DFT results

In experiments on CdMoTeO6 (P-421m), the volume is 14.07 Å³/atom (293 K, diffraction). Calculations on CdMoTeO6 in P-421m with PBE0 yield a volume per atom of 14.5 Å^3/atom.
Calculations on perovskite barium zirconium trisulfide in Pnma, orthorhombic with PBE+D3 yield a high-frequency dielectric constant of 9.67.
Calculations on hexagonal Pd$_{2}$Ge with PBE yield a formation energy of -0.53 eV/atom.
Experiment gives RbClO3 (R3m) a volume of 17.51 Å³/atom (diffraction). Calculations on rhombohedral rubidium chlorate (RbClO$_{3}$) in R3m, rhombohedral with vdW-DF2 yield a volume per atom of 18.2 Å^3/atom.
Calculations on triclinic TlInP$_{2}$Se$_{6}$ in P-1, triclinic with vdW-DF3-opt2 yield a calculated band-gap energy of 1.22 eV.
When Co2VGa (Fm-3m) is measured, the formation enthalpy is -113 kJ/mol (at 298 K, by direct synthesis calorimetry). With vdW-DF3-opt2, we obtain for Co2VGa in Fm-3m a formation energy of -0.30 eV/atom.
Measurements on Tl3VS4 (I-43m) find a volume of 26.41 Å³/atom (diffraction). Calculations on Tl3VS4 in I-43m with optB88-vdW yield a volume per atom of 27.3 Å^3/atom.
Calculations on monoclinic Ag$_{2}$MoI$_{4}$O$_{14}$ in C2/c, monoclinic with r2SCAN yield a calculated direct gap E$_{g}$^dir of 2.23 eV.
With r2SCAN+D4, we obtain for orthorhombic Cs$_{2}$CuNbSe$_{4}$ in Fddd, orthorhombic a formation energy of -1.15 eV/atom.
Measurements on Ba6BiB3S12 (P21/c) find a volume of 25.68 Å³/atom (293 K, diffraction). With r2SCAN+D4, we obtain for monoclinic Ba$_{6}$BiB$_{3}$S$_{12}$ in P2$_{1}$/c, monoclinic a volume per atom of 25.6 Å^3/atom.
With PBE0, we obtain for rock-salt magnesium monosulfide in Fm-3m, cubic a calculated direct gap E$_{g}$^dir of 5.57 eV.
Calculations on Zn4Si2O7(OH)2·H2O in Imm2 with SCAN yield a calculated direct gap E$_{g}$^dir of 3.95 eV.